Calculated properties

Nb$_{2}$Se$_{3}$ (P2$_{1}$/m), (001) biaxial strain, ε = -1.5% by DFT-PBE => average volume per atom 20.2 Å3/atom; vs expt.: unstrained Nb2Se3 (P21/m): volume 20.02 Å³/atom (diffraction)
TiOSe (F$\bar{4}$3m) by DFT-PBEsol => average volume per atom 15.1 Å3/atom
CdZnS$_{2}$ (P$\bar{4}$m2), P$\bar{4}$m2 site ordering by MACE-MPA-0 (machine-learned potential) => average volume per atom 23.0 Å3/atom
monoclinic Ga$_{2}$S$_{3}$ (Cc) by PBE+D3(BJ) => average volume per atom 21.3 Å3/atom; vs expt.: volume 21.34 Å³/atom (294 K, diffraction)
Zr$_{3}$STe$_{5}$ (P3m1), (0001) biaxial strain, ε = -2% by PBE+D3(BJ) => average volume per atom 26.6 Å3/atom
Ni6BSi2 (P-62m), +1.6% uniaxial strain along [0001] by DFT-PBEsol => average volume per atom 10.0 Å3/atom; vs expt.: unstrained Ni6BSi2 (P-62m): volume 10.38 Å³/atom (diffraction)
Mg$_{2}$TiSiO$_{6}$ (R3), -3% strain applied along the [1$\bar{1}$00] axis by rigid-ion Morse (force field) => average volume per atom 9.8 Å3/atom
matlockite-type BaFI (P4/nmm), +1.6% strain applied along the [100] axis by DFT-PBEsol => average volume per atom 27.8 Å3/atom; vs expt.: unstrained BaFI (P4/nmm): volume 28.74 Å³/atom (diffraction)
ScSnSe$_{2}$I (I$\bar{4}$m2), +1% strain applied along the [001] axis by PET-OMAD-S (machine-learned potential) => average volume per atom 32.5 Å3/atom
MgCo$_{6}$P$_{4}$ (P$\bar{6}$m2), -1% strain applied along the [0001] axis by DFT-r2SCAN => average volume per atom 11.1 Å3/atom; vs expt.: unstrained MgCo6P4 (P-6m2): volume 11.62 Å³/atom (diffraction)
CdZnIn4O8 (F-43m), at 20 GPa by DFT-r2SCAN => average volume per atom 12.1 Å3/atom
Ba$_{2}$ZrSnO$_{6}$ (P4/mmm) by MACE-MPA-0 (machine-learned potential) => average volume per atom 15.0 Å3/atom
InN (P-6m2) by LAK => average volume per atom 13.5 Å3/atom; vs expt.: InN (P63mc): volume 15.39 Å³/atom (diffraction)
YScO$_{3}$ (P6$_{3}$/mmc) by DFT-PBE => average volume per atom 13.7 Å3/atom
rutile (TiO$_{2}$), -2.4% strain applied along the [001] axis by DFT-PBE => average volume per atom 10.6 Å3/atom; vs expt.: unstrained TiO2 (P42/mnm): volume 10.39 Å³/atom (diffraction)
MgMnO$_{2}$ (C2/m) by rigid-ion Morse (force field) => average volume per atom 10.2 Å3/atom